- Al₂CuPS₂ [I-4m2]: hybrid DFT (HSE06) calculated direct gap Eg^dir 2.27 eV
- Ir₂PbS₄ [Fd-3m]: hybrid DFT (HSE06) calculated direct gap Eg^dir 1.04 eV, calculated electronic band gap Eg with SOC included 0.74 eV
- TiSi₂O₆ [I-42d]: hybrid DFT (HSE06) calculated direct gap Eg^dir 6.21 eV, density 2.01 g/cc, decomposition energy (negative if stable) 39 meV per atom
- SnSeS [F-43m]: hybrid DFT (HSE06) calculated direct gap Eg^dir 1.43 eV
- beta-SnSe [Cmcm]: hybrid DFT (HSE06) calculated direct gap Eg^dir 0.66 eV [observed: SnSe (orthorhombic (GeS-type, Pnma)): smallest direct gap = 1.07 eV (single crystal, 20 K, photoreflectance)]
- TaTiCsO₅ [Pnma]: hybrid DFT (HSE06) calculated direct gap Eg^dir 4.93 eV, calculated electronic band gap Eg with SOC included 4.76 eV, density 5.89 g/cc, decomposition energy (negative if stable) -5 meV per atom
- Sr4La2Bi2Mg3NiTa2Sb2O24 [P-1]: r2SCANh calculated direct gap Eg^dir 4.65 eV, density 7.14 g/cc, decomposition energy (negative if stable) 18 meV per atom
- Dy₅CoB₆O₁₈ [P-3]: hybrid DFT (HSE06) (remark: 4f levels left out) calculated direct gap Eg^dir 4.22 eV
- Ga₂BeO₄ [Pnma]: hybrid DFT (HSE06) calculated direct gap Eg^dir 5.40 eV, calculated electronic band gap Eg with SOC included 5.40 eV, density 5.60 g/cc, decomposition energy (negative if stable) 11 meV per atom
- MnSn3O8 [Cmmm]: r2SCAN+rVV10 calculated direct gap Eg^dir 1.02 eV
- K2In(HF2)S2 [C2221]: hybrid DFT (HSE06) calculated direct gap Eg^dir 3.20 eV, calculated electronic band gap Eg with SOC included 3.08 eV
- RbBa₂O₅P [I4/mcm]: hybrid DFT (HSE06) calculated direct gap Eg^dir 4.45 eV, calculated electronic band gap Eg with SOC included 4.38 eV
- Ba3SiO4(O2) [C2/c]: hybrid DFT (HSE06) calculated direct gap Eg^dir 5.53 eV, calculated electronic band gap Eg with SOC included 5.51 eV
- Ta₂Ca₄O₉ [P3c1]: hybrid DFT (HSE06) calculated direct gap Eg^dir 5.79 eV
- Sn₂Pd₂Ir₂Hf₄SbAs [C2]: DFT (r2SCAN) calculated direct gap Eg^dir 1.01 eV
- SnMgSe₃ [Fddd]: hybrid DFT (HSE06) calculated direct gap Eg^dir 0.51 eV
- LaOI [P4/nmm]: hybrid DFT (HSE06) calculated direct gap Eg^dir 4.70 eV [observed: band gap = 4.82 eV (powder, diffuse reflectance)]
- LiCd3InS5 [Pm]: HSE06+D3 calculated direct gap Eg^dir 2.11 eV, calculated electronic band gap Eg with SOC included 2.10 eV, density 4.44 g/cc, decomposition energy (negative if stable) 81 meV per atom
- Ti₂SrBa₂O₇ [R-3m]: hybrid DFT (HSE06) calculated direct gap Eg^dir 5.16 eV, calculated electronic band gap Eg with SOC included 5.13 eV
- VAg₃O₄ [I-42m]: hybrid DFT (HSE06) calculated direct gap Eg^dir 2.32 eV, calculated electronic band gap Eg with SOC included 1.95 eV
- MgLiSbO₄ [I-4]: r2SCAN0 calculated direct gap Eg^dir 5.87 eV, density 4.71 g/cc, decomposition energy (negative if stable) 28 meV per atom
- SnLi₂O₃ [Fddd]: DFT (r2SCAN) calculated direct gap Eg^dir 4.13 eV
- Mg2ZnBeSe4 [I-4]: hybrid DFT (HSE06) calculated direct gap Eg^dir 3.52 eV, calculated electronic band gap Eg with SOC included 3.38 eV
- TlIn₂Ga₂O₁₀As [P-1]: hybrid DFT (HSE06) calculated direct gap Eg^dir 2.86 eV, calculated electronic band gap Eg with SOC included 2.86 eV
- Te [Pnnm]: r2SCAN+rVV10 calculated direct gap Eg^dir 0.97 eV [observed: Te (P3221): band gap = 0.33 eV]
- SiAsS [Pnna]: HSE06+D3 calculated direct gap Eg^dir 3.24 eV, calculated electronic band gap Eg with SOC included 3.01 eV, density 3.38 g/cc, decomposition energy (negative if stable) 16 meV per atom
- ordered Zr₀.₅Ti₀.₅O₂ [P2/c]: hybrid DFT (HSE06) calculated direct gap Eg^dir 4.43 eV [observed: Zr0.5Ti0.5O2 (alloy, Pbcn): band gap = 3.65 eV (diffuse reflectance at room temperature)]
- K₂SnCl₄·H₂O [Pnma]: hybrid DFT (HSE06) calculated direct gap Eg^dir 4.57 eV, calculated electronic band gap Eg with SOC included 4.51 eV
- Bi₂Ca₄O₉ [P-3c1]: hybrid DFT (HSE06) calculated direct gap Eg^dir 3.21 eV
- ScCu₂YS₄ [P2₁/m]: DFT (r2SCAN) calculated direct gap Eg^dir 1.66 eV
- CaSr₂ONH [Pnma]: hybrid DFT (HSE06) calculated direct gap Eg^dir 3.19 eV, calculated electronic band gap Eg with SOC included 3.12 eV, density 3.91 g/cc, decomposition energy (negative if stable) 74 meV per atom
- AlZrNbO6 [P321]: hybrid DFT (HSE06) calculated direct gap Eg^dir 4.87 eV